DFT results

r2SCAN-L gives half-Heusler TiIrAs [F-43m] a volume of 17.4 Å³ per atom.

MACE-MPA-0 (machine-learned potential) predicts that BiSnTi4N2 [No. 187] has a volume of 15.0 Å³ per atom.

r2SCAN+D3(BJ)-ATM predicts that SnGeSSe3 [No. 11] has a volume of 24.2 Å³ per atom.

EAM (force field) predicts that CoPt3Al4 [R3] has a volume of 14.8 Å³ per atom.

SevenNet-0 (machine-learned potential) gives Sc2Mn3ZnCd3 [Cm] a volume of 17.2 Å³ per atom.

PBEsol gives Pd2La3Ge4 [No. 12] a volume of 22.4 Å³ per atom.

PET-OMat-S (machine-learned potential) predicts that Ga3B5In4P8As4 [No. 5] has a volume of 19.0 Å³ per atom.

SCAN predicts that Hg3BeS4 [No. 215] has a volume of 22.2 Å³ per atom.

PBEsol predicts that Sn3Pt2IrRu3Ti3 [No. 44] has a volume of 15.5 Å³ per atom.

r2SCAN gives Sn2Ca4S3O5 [No. 6] a volume of 17.5 Å³ per atom.

r2SCAN predicts that Cs2HgClBr3 [Immm] has a volume of 38.9 Å³ per atom.

PBEsol predicts that beta-CdUO4 has a volume of 14.1 Å³ per atom. In the lab, CdUO4 (Cmmm) shows a volume of 14.09 Å³/atom (diffraction).

PET-MAD-S 1.6 (machine-learned potential) gives TiTaWRu [P4mm] a volume of 15.9 Å³ per atom.

HSE06 gives AlZnAuTi [No. 10] a volume of 15.7 Å³ per atom.

r2SCAN+rVV10 gives RuCoV2 [No. 123] a volume of 12.7 Å³ per atom.

EAM (force field) gives CuAg6 [No. 71] a volume of 16.5 Å³ per atom.